[DFT (LDA)] Pt2Si3Ge (space group Pm): average DOS within approximately ±0.4 eV of the Fermi level = 0.339 states/eV per atom
[DFT (LDA)] cubic VPtGa (space group F-43m, #216): G_VRH = 61.01 GPa, modulus of elasticity (Hill average) = 165.1 GPa, C11 = 241.9 GPa, C12 = 160.0 GPa, C44 = 79.65 GPa
[DFT-HSE06] rock-salt scandium monoselenide, +2% (001) biaxial strain, out-of-plane dimension fixed: calculated band gap E_g = 0.00 eV
[DFT-PBEsol] orthorhombic NbWRuC3 (space group Amm2, #38): volume per atom = 10.3 Å^3/atom
[DFT-PBEsol] orthorhombic Ba2Ta2O7 (space group Imma, #74), applied [001]–[010] shear of +1.2% (remark: without LO-TO splitting): highest Γ-point phonon frequency = 842 cm^-1
[HSE12s] cubic LiScAuAl (space group F-43m, #216): C44 = 93.00 GPa, Poisson's ratio from the Hill-averaged bulk and shear moduli = 0.224, v_L (polycrystal) = 5.166 km/s, aggregate shear-wave velocity V_S = 3.080 km/s, Debye temperature from elastic wave velocities = 399.2 K
[DFT-HSE06] Hf3MoIr2 (space group Cmmm): lowest zone-center optical phonon frequency (negative if imaginary) = 93.30 cm^-1
[DFT-r2SCAN] orthorhombic CaLaCu (space group Cmcm, #63): unit cell dimension a = 3.909 Å, lattice constant b = 21.23 Å, c-axis length = 4.482 Å, calculated density = 4.332 g/cm³, mean nearest-neighbour distance = 3.014 Å
[DFT-PBEsol] trigonal Nb2WMoC4 (space group P3m1, #156): average DOS within approximately ±0.2 eV of the Fermi level = 0.425 states/eV per atom, G_VRH = 178.3 GPa, modulus of elasticity (Hill average) = 454.0 GPa, C11 = 558.8 GPa, C12 = 220.1 GPa, C13 = 161.1 GPa
[DFT-HSE06] triclinic CuGeF6 (space group P-1, #2): maximum atom-resolved spin moment = 0.856 μ_B
[vdW-DF-cx] rhombohedral Mo2Ru4CuAl (space group R-3m, #166): volume per atom = 13.7 Å^3/atom
[HSE06+D3(BJ)] monoclinic Gd2In2Se5S (space group Cm, #8): calculated band gap E_g = 1.17 eV
[rVV10] AlInSi2S6 (space group Cm) (remark: doubtful: the cell and its end members may not have kept one structure): alloy formation enthalpy from the C2/m parent compounds InSiS3 and AlSiS3 = -5.622 meV atom⁻¹
[PET-OMat-S (machine-learned potential)] NiGe2 (space group Pnnm): lowest zone-center optical phonon frequency (negative if imaginary) = 54.93 cm^-1
[DFT-HSE06] tetragonal Na2MnSnS4 (space group I-4, #82): maximum atom-resolved spin moment = 4.462 μ_B
[DFT-PBEsol] rhombohedral CdSiF6 (space group R-3, #148), biaxially strained by -1% in the (10-10) plane: lowest zone-center optical phonon frequency (negative if imaginary) = 110.4 cm^-1
[rVV10] monoclinic Nb2CdCl6 (space group C2/m, #12): average DOS within approximately ±0.2 eV of the Fermi level = 0.364 states/eV per atom
[SevenNet-l3i5 (machine-learned potential)] trigonal Ba3Hf2PbO9 (space group P-3m1, #164): heat of formation = -2.82 eV/atom
[r²SCAN+D4] orthorhombic Ga2Al2PBi3 (space group Amm2, #38): volume per atom = 28.5 Å^3/atom
[HISS+SOC] TaNb2Pd6Al3 (space group Cmmm): volume per atom = 15.0 Å^3/atom
[DFT-HSE06] Ca4Cu (space group Pm-3m): bulk elastic modulus = 21 GPa
[rev-vdW-DF2] tetragonal MgLiCuSnS4 (space group I-4, #82), biaxially strained by +3% in the (001) plane: volume per atom = 22.3 Å^3/atom
[DFT-r2SCAN] Hg2MgSe2Te (space group Immm): heat of formation = -0.44 eV/atom
[HSE06+D3(BJ)] 1T-HfSe2 (space group P-3m1), -0.75% biaxial strain in the (0001) plane: calculated minimum direct band gap = 2.209 eV; vs experiment: unstrained HfSe2 (1T, P-3m1): smallest direct gap = 2.02 eV (reflectivity)
[PET-OMat-S (machine-learned potential)] tetragonal Ag5Cu3 (space group P4/mmm, #123), under uniaxial strain of +0.75% in the [110] direction (remark: without LO-TO splitting): highest Γ-point phonon frequency = 214 cm^-1
[DFT-r2SCAN] Ba2Cd (space group C2/m): average DOS within approximately ±0.4 eV of the Fermi level = 0.962 states/eV per atom, highest Γ-point phonon frequency of the simulation cell = 83.64 cm^-1
[rev-vdW-DF2] tetragonal Zr2TaRh (space group P4/mmm, #123): calculated band gap E_g = 0.00 eV
[DFT (LDA)] tetragonal RhPtIrAl3 (space group P4mm, #99): volume per atom = 13.4 Å^3/atom
[DFT-HSE06] rhombohedral CsO3I (space group R3m, #160) (remark: doubtful: two programs disagree under PBEsol): mean nearest-neighbour distance = 2.084 Å, ⟨d⟩ from the I site to its 3 NNs = 1.795 Å
[MACE-MPA-0 (machine-learned potential)] tetragonal MoNi2Ru (space group P4/mmm, #123): heat of formation = 0.13 eV/atom
[WC] NbRuIrCo (space group Pmmm), +1.6% biaxial strain in the (001) plane, other dimensions held: calculated band gap E_g = 0.00 eV
[DFT-r2SCAN] trigonal ScInAlN3 (space group P3m1, #156), -2.25% strain along the [1-100] axis, no transverse cell relaxation: calculated band gap E_g = 2.00 eV